Calculated properties

Formula, Space group, System, Functional, Remark, Result, expt.
GeSb2SeTe3, -, 2D sheet, PBEsol, doubtful, E_vac − E_CBM 4.3 eV, -
rubidium yttrium phosphide (Rb3Y2P3), R-3m, -, revPBE, -, "near-Fermi-level density of states (DOS, window half-width ≈ 0.2 eV) 0.504 states/eV per atom", -
TiGe2O6, C2, using the TiSi2O6 cell parameters, PBEsol, doubtful, electron effective mass m* 1.19 mₑ, -
SnBe2SiN4, Aem2, -, SevenNet-0+D3(BJ) (machine-learned potential), -, bulk modulus 190 GPa, -
Al4SbP3, P-43m, "+2% strain along [001], no Poisson relaxation", PBEsol, -, lowest optical phonon frequency at Γ (imaginary shown as negative) 99.19 cm-1, -
SnGeSi14, P-42m, -, PET-MAD-S 1.6 (machine-learned potential), -, V/N 21 A^3/atom, -
Ga3In2AsN4, P1, under uniaxial strain of +0.8% in the [001] direction, PBE, doubtful: the gap is so narrow that the bands may be inverted, mh* (harmonic average over directions) 0.094 mₑ, -
gallium aluminum oxide (GaAlO3), Cm, 10 GPa, PBE0@PBE, -, calculated band gap 5.9 eV, "GaAlO3 (alloy, R-3c): band gap 6.45 eV (film, XPS energy-loss onset)"